Simulation summary

crystal & symmetry & case & functional & remark & result \\
\hline
Ag3CdIn & P21/m & - & r²SCAN & - & volume per atom 18.9 Å^3/atom \\
SrCu4As2 & R-3m & - & r²SCAN & −1.04 eV and −0.84 eV on other faces & DFT-r2SCAN H2O adsorption energy -0.79 eV \\
SrNi4O8 & R-3m & - & r2SCAN+U & - & modulus of rigidity (G) 53 GPa; elastic modulus 135 GPa \\
Mn2Ge3O8 & C2/m & - & r2SCAN+U+rVV10 & - & density 5.47 g/cc; formation energy with respect to competing phases 10 meV atom⁻¹ \\
Ti5AgSn3 & P63/mcm & - & r2SCAN+rVV10 & the magnetic order is undecided & magnetic moment 0.24 μB/atom \\
Ti2Rh5Ga & Pbam & (041) slab & r²SCAN & - & work function 4.80 eV \\
Hf2S3 & C2/m & - & r²SCAN & - & density 7.61 g/cc; formation energy with respect to competing phases 5 meV atom⁻¹; atomization energy per atom 6.08 eV atom⁻¹; D(EF) 0.40 per eV per atom \\
NaBiGeTe3 & P3m1 & - & r2SCAN+rVV10 & - & magnetic moment 0.00 μB/atom \\
Y2Ir3Si5 & Ibam & - & LDA & - & volume per atom 16.0 Å^3/atom \\
Ba2PCl & R-3m & - & r²SCAN & - & calculated energy band gap 1.45 eV \\
orthorhombic GdTiO3 & - & element: Ti & PBEsol+U+V (U and V by linear response) & - & maximum atomic moment m_max within PBEsol+U+V 6.77 μB \\
ordered Mg0.5Hg0.25Cd0.0625Zn0.1875S & I-4m2 & (100) slab & r²SCAN & - & surface formation energy 0.52 J/m² \\
SrYF5 & C2/c & - & PBEsol ΔSCF, scaled to measurement & - & estimated E_abs (Ce³⁺, lowest 4f→5d) 3.83 eV \\
Ta5Re & P4/mmm & - & r2SCAN+rVV10 & - & surface energy of the most stable facet and termination 2.92 J/m²; electron work function for the energetically most favorable surface orientation and termination 4.98 eV \\
Mg4NiRh3 & R-3m & (11-26) slab, ISPIN = 1 & r²SCAN & - & surface formation energy 1.85 J/m² \\
PdSn7W8O32 & C2 & - & r²SCAN & - & ΔEf -1.96 eV atom⁻¹ \\